First-principles data

With WC, we obtain for ordered GaP0.5As0.5 [R-3m] a density of electronic states g(E) within roughly 0.2 eV on either side of the Fermi level of 0.464 states/eV per atom and an average band velocity magnitude at EF of 8.372 10⁵ m/s.
Calculations on LaPb3 [Pm-3m] with r²SCAN+D3(BJ) yield a density of electronic states g(E) within roughly 0.2 eV on either side of the Fermi level of 0.630 states/eV per atom.
With DFT-LDA, we obtain for CaAuSb [F-43m] (at the lattice parameters of CaAuBi) a density of electronic states g(E) within roughly 0.2 eV on either side of the Fermi level of 0.087 states/eV per atom.
With WC, we obtain for PdIn [Pm-3m] a density of electronic states g(E) within roughly 0.2 eV on either side of the Fermi level of 0.348 states/eV per atom and an average band velocity magnitude at EF of 10.52 10⁵ m/s.
With vdW-DF-C09, we obtain for Ti2Cd [I4/mmm] (+0.8% biaxial strain parallel to (001)) a density of electronic states g(E) within roughly 0.2 eV on either side of the Fermi level of 0.666 states/eV per atom, an average band velocity magnitude at EF of 2.750 10⁵ m/s, an E_strained − E_unstrained of 1.131 meV atom⁻¹ and a mean biaxial stress (tension positive) of 1.176 GPa.
Calculations on α-Ca (at p = 1 GPa) with r2SCAN meta-GGA yield a density of electronic states g(E) within roughly 0.2 eV on either side of the Fermi level of 1.149 states/eV per atom, an average band velocity magnitude at EF of 4.232 10⁵ m/s, a direction-averaged ωp of 4.519 eV and a ρ0λ averaged over transport directions of 12.60 10⁻¹⁶ Ω m².
Calculations on LaAl2Ga2 [P-3m1] with DFT (PBE) yield a density of electronic states g(E) within roughly 0.2 eV on either side of the Fermi level of 0.460 states/eV per atom.
With revPBE, we obtain for hcp Hf [P6_3/mmc] (+3% shear, axes [0001] and [11-20]) a density of electronic states g(E) within roughly 0.2 eV on either side of the Fermi level of 0.794 states/eV per atom, an average band velocity magnitude at EF of 3.947 10⁵ m/s, a direction-averaged ωp of 4.094 eV, a ρ0λ averaged over transport directions of 14.09 10⁻¹⁶ Ω m², an E_strained − E_unstrained of 3.693 meV atom⁻¹ and a σ_shear of 1.688 GPa.
Calculations on TiRhCoAl [P4mm] with DFT (PBEsol) yield a density of electronic states g(E) within roughly 0.2 eV on either side of the Fermi level of 0.626 states/eV per atom, an average band velocity magnitude at EF of 2.719 10⁵ m/s, a VRH shear modulus G of 73.97 GPa, a modulus of elasticity (Hill average) of 197.8 GPa, an elastic constant C11 of 256.3 GPa and an elastic constant C12 of 189.8 GPa.
Calculations on TiB2 [P6/mmm] (at the lattice parameters of MgB2) with r2SCAN meta-GGA yield a density of electronic states g(E) within roughly 0.2 eV on either side of the Fermi level of 0.135 states/eV per atom, a VRH shear modulus G of 196.5 GPa, a modulus of elasticity (Hill average) of 420.2 GPa, an elastic constant C11 of 528.9 GPa, an elastic constant C12 of 38.16 GPa and an elastic constant C13 of 23.28 GPa. Experimentally, unstrained TiB2 (P6/mmm) has a shear modulus of 259 GPa (ceramic, extrapolated to zero porosity), a Young's modulus of 560 GPa (ceramic, >95% dense), a C11 of 654.4 GPa (single crystal, 300 K) and a C12 of 48.98 GPa (single crystal, 300 K). Experimentally, unstrained TiB2 (hexagonal, P6/mmm) has a C13 of 99 GPa.
With DFT-LDA, we obtain for B2 RuGa [Pm-3m] (+2% biaxial strain parallel to (110)) a density of electronic states g(E) within roughly 0.2 eV on either side of the Fermi level of 0.908 states/eV per atom, an average band velocity magnitude at EF of 4.731 10⁵ m/s, a direction-averaged ωp of 7.567 eV, a ρ0λ averaged over transport directions of 5.637 10⁻¹⁶ Ω m², an E_strained − E_unstrained of 12.72 meV atom⁻¹ and a mean biaxial stress (tension positive) of 7.559 GPa.
Calculations on TaCoNiAl [P4mm] with DFT-LDA yield a density of electronic states g(E) within roughly 0.2 eV on either side of the Fermi level of 0.645 states/eV per atom and an average band velocity magnitude at EF of 3.638 10⁵ m/s.
Calculations on Al (at p = 12 GPa) with DFT-LDA yield a density of electronic states g(E) within roughly 0.2 eV on either side of the Fermi level of 0.352 states/eV per atom, an average band velocity magnitude at EF of 14.66 10⁵ m/s, a VRH shear modulus G of 57.88 GPa, a modulus of elasticity (Hill average) of 152.0 GPa, an elastic constant C11 of 199.3 GPa and an elastic constant C12 of 103.2 GPa. When Al (Fm-3m) at ambient pressure is measured, the shear modulus is 27 GPa (99.5% pure) and the Young's modulus is 69 GPa (wire). When Al (fcc, Fm-3m) at ambient pressure is measured, the C11 is 108.2 GPa and the C12 is 62 GPa (single crystal, 298 K).
With LDA (VWN)+SOC, we obtain for ZrCu2In [Fm-3m] a density of electronic states g(E) within roughly 0.2 eV on either side of the Fermi level of 0.334 states/eV per atom and an average band velocity magnitude at EF of 6.835 10⁵ m/s.
With SCAN, we obtain for Li2RhAl [F-43m] a density of electronic states g(E) within roughly 0.2 eV on either side of the Fermi level of 0.309 states/eV per atom and an average band velocity magnitude at EF of 8.282 10⁵ m/s.
With DFT (PBE), we obtain for TiAl [P-6m2] a density of electronic states g(E) within roughly 0.2 eV on either side of the Fermi level of 1.279 states/eV per atom, an average band velocity magnitude at EF of 2.884 10⁵ m/s, a direction-averaged ωp of 4.568 eV, an ωp (basal plane) of 5.003 eV, an ωp ∥ c of 3.539 eV and a ρ0λ averaged over transport directions of 7.932 10⁻¹⁶ Ω m².
Calculations on VAs [P6_3/mmc] with DFT-LDA yield a density of electronic states g(E) within roughly 0.2 eV on either side of the Fermi level of 0.660 states/eV per atom and an average band velocity magnitude at EF of 2.221 10⁵ m/s.
With DFT (PBEsol), we obtain for LaMg3 [Fm-3m] a density of electronic states g(E) within roughly 0.2 eV on either side of the Fermi level of 0.526 states/eV per atom, a direction-averaged ωp of 4.053 eV and a ρ0λ averaged over transport directions of 16.63 10⁻¹⁶ Ω m².
With r2SCAN meta-GGA, we obtain for Nb2ZrC [P63/mmc] (on the lattice of Nb2InC) a density of electronic states g(E) within roughly 0.2 eV on either side of the Fermi level of 0.949 states/eV per atom.
With DFT-LDA, we obtain for NiB [Pnma] a density of electronic states g(E) within roughly 0.2 eV on either side of the Fermi level of 0.389 states/eV per atom.
With DFT (PBE), we obtain for AgAuSn [R3m] (on the lattice of AgInSn) a density of electronic states g(E) within roughly 0.2 eV on either side of the Fermi level of 0.337 states/eV per atom and an average band velocity magnitude at EF of 8.074 10⁵ m/s.
With DFT (PBEsol), we obtain for CdSnS2 [P-6m2] a density of electronic states g(E) within roughly 0.2 eV on either side of the Fermi level of 0.115 states/eV per atom, a VRH shear modulus G of 9.88 GPa, a modulus of elasticity (Hill average) of 27.93 GPa and a Poisson's ratio from the Hill-averaged bulk and shear moduli of 0.414.
Calculations on HfNbC [R3m] with r²SCAN+SOC yield a density of electronic states g(E) within roughly 0.2 eV on either side of the Fermi level of 0.624 states/eV per atom and an average band velocity magnitude at EF of 4.038 10⁵ m/s.
Calculations on TiTa2Ru3 [P4/mmm] with WC+SOC yield a density of electronic states g(E) within roughly 0.2 eV on either side of the Fermi level of 0.906 states/eV per atom.